compound	space group	case	method	remark	result	experiment
TaTi2Si3	#65	-	PET-MAD-S 1.6 (machine-learned potential)	-	heat of formation -0.43 eV/atom	-
CH7N3O3	#14	-	HSE06+D3	-	calculated energy gap 5.46 eV	-
Sn3Al2Pd3	#166	-	PET-OMAD-S (machine-learned potential)	-	Hill-averaged shear modulus G_H 32.60 GPa; Young's modulus E in the Hill approximation 88.13 GPa; elastic stiffness c11 113.4 GPa; elastic stiffness c12 71.47 GPa; elastic stiffness c13 95.15 GPa; elastic stiffness c33 203.4 GPa	-
ordered Mg0.5Zn0.5Se	#187	[0001] axis strained uniaxially by +2%	GGA-PBEsol	without LO-TO splitting	highest optical phonon frequency at Γ 328 cm⁻¹	-
cesium tetrafluoromanganate(II)	#139	-	GGA-PBEsol	-	net spin moment 0.00 μB per atom	-
Sc2S2Te	#164	-	PET-OMat-S (machine-learned potential)	without LO-TO splitting	highest optical phonon frequency at Γ 300 cm⁻¹	-
La2SiO5	C2/c	-3% biaxial strain in the (001) plane	PET-OMat-S (machine-learned potential)	-	volume 16.1 A^3/atom	-
magnesium boron nitride	#123	(100) in-plane biaxial strain of +1.5%	HSE	-	calculated energy gap 1.31 eV	-
ordered In0.25Sc0.75N	#44	at the lattice parameters of GaSc3N4	GAM	-	calculated direct gap E_g,dir 1.998 eV	-
L21 Co2FeGe	-	-	SOGGA	-	volume 11.2 A^3/atom	-
TaRuCu2	Pmmn	-	r²SCAN	-	DOS within ~0.2 eV of E_F 0.625 states/eV per atom	-
InHgAsSe	#160	shear strain of +1.12% between the [1-100] and [11-20] directions	GGA-PBEsol	-	E_strain 0.234 meV atom⁻¹; τ 0.251 GPa	-
Al5CoPdSr	#44	-	GGA-PBEsol	without LO-TO splitting	highest optical phonon frequency at Γ 442 cm⁻¹	-
AgRu9Fe2	#123	-	rMS-RPBEl	-	DOS within ~0.4 eV of E_F 1.083 states/eV per atom; spin polarization near E_F 0.61 %; max. atomic spin moment m_s 2.277 μ_B	-
C18H10Cl2O2S2	#14	-	HSE06+D3(BJ)	-	calculated direct gap E_g,dir 1.922 eV; harmonic mean of the directional hole effective masses 2.940 m_e	-
ordered Sc0.25In0.75N	#215	-	r²SCAN	-	ν_VRH 0.339; longitudinal sound velocity v_l (polycrystalline) 5.899 km/s; speed of sound (shear waves, polycrystal) 2.909 km/s; Debye temperature from elastic wave velocities 391.1 K	-
ordered Na0.5Li0.5NbS2	#164	-	PET-OMat-S (machine-learned potential)	without LO-TO splitting	highest optical phonon frequency at Γ 389 cm⁻¹	-
GaHgCl4	#2	-	HSE06+D3	-	volume 29.4 A^3/atom	-
strontium scandate	#12	-	r2SCAN+D3(BJ)	-	volume 14.0 A^3/atom	-
NiSiP2	#115	+1% (001) biaxial strain, out-of-plane dimension fixed	HSE	-	DOS within ~0.2 eV of E_F 0.243 states/eV per atom; ⟨v_F⟩ 7.690 10⁵ m/s	-
PdFeLa2Ge4	#38	spin-restricted	r²SCAN	-	DOS within ~0.4 eV of E_F 0.717 states/eV per atom; total energy with respect to the ferromagnetically initialised solution 387.5 meV per Fe atom	-
WS2	P-6m2	at 1.5 GPa	GFN1-xTB (tight binding)	doubtful: it relaxed to a cell whose proportions differ from the given one's by over 8%	harmonic mean of the directional hole effective masses 0.870 m_e	WS2 (single layer, P63/mmc): hole mass = 0.39 m_e (monolayer, film, 300 K, parabolic fit of ARPES bands)
ordered Cs0.5K0.5CaSb	#99	-	WC	doubtful	effective mass of electrons 0.23 m_e	-
C10H6As4S4	#69	-	r2SCAN+D3(BJ)	-	volumetric mass density 2.330 g/cm3; average nearest-neighbor distance 1.409 angstrom; average distance from the S site to its first coordination shell 1.346 angstrom	-
ZnCdGeSe4	#82	(001) in-plane biaxial strain of -3%	GGA-PBEsol	-	harmonic mean of the directional hole effective masses 0.496 m_e; E_strain 12.15 meV atom⁻¹; mean biaxial stress (tension positive) -2.635 GPa	-
MgCu2Cl4	#39	P = 2 GPa	r²SCAN	doubtful: this method may have relaxed the cell to another structure than the given one	effective mass of electrons 0.38 m_e	-
Fe12NiPd3	Pm-3m	-	EAM (force field)	-	longitudinal sound velocity v_l (polycrystalline) 5.479 km/s; speed of sound (shear waves, polycrystal) 2.759 km/s; Debye temperature from elastic wave velocities 400.4 K	-
Nb2W4C3N3	P3m1	-	HSE	-	volume 10.4 A^3/atom	-
C7H3ClN2O2	#2	P = 4.5 GPa	G0W0+BSE	-	binding energy E_b of the lowest-energy direct exciton 2.372 eV; energy of the first bright exciton 4.154 eV; n at 589 nm including e–h interaction 1.897	-
lanthanum hexaboride	#123	at the lattice parameters of PuB6	GGA-PBEsol	-	elastic stiffness c33 541.7 GPa; elastic stiffness c44 104.0 GPa; ν_VRH 0.212; longitudinal sound velocity v_l (polycrystalline) 9.016 km/s; speed of sound (shear waves, polycrystal) 5.449 km/s; Debye temperature from elastic wave velocities 841.7 K	unstrained LaB6 (Pm-3m): Poisson's ratio = 0.2, Debye temperature = 396 K
Zr3MnO8	#166	-	rev-vdW-DF2	-	volume 10.8 A^3/atom	-
Ni7Pd5	#65	at the lattice parameters of Co5Ni7	GGA-PBEsol	-	incompressibility 461 GPa	-